| Formula | Space group | Case | Theory | Remark | Highest zone-center phonon frequency [cm⁻¹] | expt. |
|---|---|---|---|---|---|---|
| β-InSe | - | +1.6% biaxial strain parallel to (0001), zero out-of-plane strain | PBE+D3 | without LO-TO splitting | 219 | unstrained InSe (P63/mmc): highest zone-centre phonon 227 cm⁻¹ (micro-Raman at room temperature) |
| ScPb2TaO6 | #123 | - | MACE-MPA-0+D3(BJ) (machine-learned potential) | without LO-TO splitting | 754 | ScPb2TaO6 (Fm-3m): highest zone-centre phonon 823 cm⁻¹ (single crystal, Raman scattering) |
| GaSb | - | sheet | r²SCAN | without LO-TO splitting | 263 | - |
| AsGa3N4 | #156 | at the lattice parameters of InGa3N4 | GFN1-xTB (tight binding) | without LO-TO splitting | 549 | - |
| TeSe | P3221 | -0.8% biaxial strain in the (0001) plane | PBE+D3(BJ) | without LO-TO splitting | 177 | - |
| Sn5As3 | #160 | - | PET-OMAD-S (machine-learned potential) | without LO-TO splitting | 175 | - |
| InGaN2 | R3m | - | PET-OMAD-S (machine-learned potential) | without LO-TO splitting | 642 | - |
| CSi3 | #160 | - | GFN1-xTB (tight binding) | doubtful: it relaxed to a cell whose proportions differ from the given one's by over 8%; without LO-TO splitting | 636 | - |
| TaNbN2 | P-6m2 | - | r2SCAN+D3(BJ)-ATM | without LO-TO splitting | 674 | - |
| Pb2SeTe | #99 | [001] axis strained uniaxially by -1% | MACE-MPA-0 (machine-learned potential) | without LO-TO splitting | 98 | - |
| Sr2ScNbO6 | #123 | - | MACE-MPA-0 (machine-learned potential) | without LO-TO splitting | 759 | - |
| CrF2 | #14 | +1.2% biaxial strain parallel to (100) | PBE+D3(BJ) | without LO-TO splitting | 476 | - |
| LiNbO3 | #99 | sheared by +3.38% between the [001] and [110] axes | PBEsol | without LO-TO splitting | 749 | unstrained LiNbO3 (R-3): highest zone-centre phonon 738 cm⁻¹ (powder, Raman scattering) |
| ScNbSn4 | #97 | - | PET-OMat-S (machine-learned potential) | without LO-TO splitting | 267 | - |
| CuScCl2Br2 | #8 | - | PET-MAD-S 1.6+D3(BJ) (machine-learned potential) | without LO-TO splitting | 324 | - |
| cubic CsHgCl3 | - | [110] axis strained uniaxially by -0.75% | PBEsol+D3 | without LO-TO splitting | 245 | - |